DFT results

r2SCAN predicts that YbTh(PO4)2 (space group Pc) has a bulk modulus B0 of 116 GPa.
r2SCAN predicts that CaNiAl₉ (space group P6₃/mmc) has a V/N of 17.6 A^3/atom. Experimentally, CaNiAl9 (P63/mmc) has a volume of 18.07 Å³/atom (diffraction).
r2SCAN predicts that K₂GeCl₆ (space group P6₃mc) has a net spin moment of 0.00 μ_B/atom.
r2SCAN predicts that SrO₂ (space group C2/c) has a V/N of 14.6 A^3/atom. Experiment gives SrO2 (I4/mmm) a volume of 13.76 Å³/atom (diffraction).